Simulation summary

SevenNet-0 (machine-learned potential) run on Sr5Cd in P4/mmm, #123 finished: lowest zone-centre optic mode frequency (negative when imaginary) = 28.64 cm^-1
SCAN+rVV10 run on Li2HgSiSe4 in Aem2, #39 finished: effective mass of electrons = 0.27 mₑ
r²SCAN run on TaNb3AsP3 in Cm, #8, at p = 15 GPa finished: average DOS within approximately ±0.2 eV of the Fermi level = 0.114 states/eV per atom
TASK run on Heusler MnCo2Ge, (001) plane strained biaxially by +0.8% finished: average DOS within approximately ±0.2 eV of the Fermi level = 0.447 states/eV per atom, average vF = 4.552 10⁵ m/s, spin polarization around the Fermi energy = 6.59 %, maximum local spin moment = 3.552 μ_B; vs lab value: unstrained MnCo2Ge (L21, Fm-3m): ordered moment 3.6 μB (for Mn)
MACE-MPA-0 (machine-learned potential) run on Ge3InO in Cmcm finished: lowest zone-centre optic mode frequency (negative when imaginary) = -189.5 cm^-1
r²SCAN run on Li2CaPbCl6 in R3, #146, [0001] axis strained by +3%, remaining dimensions unchanged finished: effective mass of electrons = 1.16 mₑ
LDA run on stannite copper cobalt tin sulfide (remark: not the ground state; doubtful: it includes the strain energy of another functional's geometry) finished: heat of formation = -0.43 eV per atom
GGA-PBEsol run on MnPtPd2 in P4/mmm, #123 (remark: doubtful) finished: magnetocrystalline anisotropy energy (positive for an easy axis) = -0.178 meV atom⁻¹, magnetocrystalline anisotropy energy per unit volume (positive values favor an easy axis) = -2.000 MJ/m³
r2SCAN+D3(BJ) run on carbon dioxide in P4_2/mnm, #136 (remark: without LO-TO splitting) finished: top zone-centre optical mode = 2371 cm^-1; vs lab value: CO2 (alpha-CO2 (cubic), Pa-3): highest zone-centre phonon 2344 cm⁻¹ (film, 65 K, infrared transmission spectroscopy)
GGA-PBEsol run on SrSnHf2O6 in R3, #146 finished: harmonic mean of the directional hole effective masses = 1.321 mₑ, G_VRH = 35.86 GPa, aggregate Young's modulus Y (VRH) = 93.74 GPa, second-order elastic constant C11 = 195.4 GPa, second-order elastic constant C12 = 101.7 GPa
GGA-PBEsol run on MnP-type molybdenum monoarsenide, +2.25% shear deformation between [001] and [010] finished: average DOS within approximately ±0.2 eV of the Fermi level = 0.582 states/eV per atom, strain-induced change in total energy = 1.900 meV atom⁻¹, σ_shear = 1.591 GPa
PET-MAD-S 1.6 (machine-learned potential) run on Ba3SiCl2 in Immm, #71 finished: lowest zone-centre optic mode frequency (negative when imaginary) = 55.17 cm^-1
HSE06+BSE run on NaLi2AcP2 in P-3m1, #164, +1.6% strain applied along the [0001] axis finished: median optical excitation energy = 3.971 eV
GAM run on Mg2NiGaO6 in R3, +0.5% biaxial strain in the (0001) plane finished: magnetic moment per atom = 0.10 Bohr magnetons per atom
MACE-MPA-0 (machine-learned potential) run on LaCoSnN in P4/nmm finished: mean atomic volume = 18.1 Å3/atom
r²SCAN run on Co3Ga2Ge in Cmmm, #65, opposite spins on successive (001) layers finished: average DOS within approximately ±0.4 eV of the Fermi level = 0.380 states/eV per atom, maximum local spin moment = 0.852 μ_B
GGA-PBEsol run on Ag3BrI2 in Imm2, #44 finished: density ρ = 5.700 g cm⁻³, mean nearest-neighbour (NN) spacing = 2.716 angstrom, lattice parameter a = 4.506 angstrom, lattice parameter b = 13.49 angstrom, unit-cell edge length c = 6.299 angstrom, avg. NN distance at the Ag site (4 neighbors) = 2.748 angstrom
PET-OMat-S (machine-learned potential) run on Nb8CuNi3Ga12 in R-3m, #166 finished: second-order elastic constant C44 = 97.06 GPa, Voigt-Reuss-Hill Poisson ratio ν_VRH = 0.245, longitudinal sound speed in the polycrystalline material = 5.790 km/s, transverse elastic wave velocity in the polycrystal = 3.364 km/s, θD from elastic constants = 450.6 K
r2SCAN+rVV10 run on SnTiSSe3 in Pm, #6 finished: density ρ = 5.054 g cm⁻³, mean nearest-neighbour (NN) spacing = 2.554 angstrom, lattice parameter a = 6.054 angstrom, lattice parameter b = 3.637 angstrom, unit-cell edge length c = 6.499 angstrom, angle between the a and c axes of the conventional cell = 90.94 °
HSEsol run on Tl2ZnF4 in I4/mmm, -2% biaxial strain in the (001) plane finished: computed band gap = 4.66 eV
r²SCAN run on Y5ScSb6 in C2/m, -0.75% biaxial strain in the (001) plane finished: average DOS within approximately ±0.4 eV of the Fermi level = 0.129 states/eV per atom, strain-induced change in total energy = 1.128 meV atom⁻¹, mean in-plane stress (negative in compression) = -0.816 GPa
PBEsol+U run on Ti4Ge3O in Cmmm, #65 finished: computed band gap = 0.00 eV
GGA-PBEsol run on PbCdSn2Se4 in I4/mmm, on the lattice of PbCdSn2S4 finished: average DOS within approximately ±0.2 eV of the Fermi level = 0.102 states/eV per atom
r²SCAN run on Mn13Fe3 in Amm2, #38 (remark: doubtful) finished: heat of formation = 0.20 eV per atom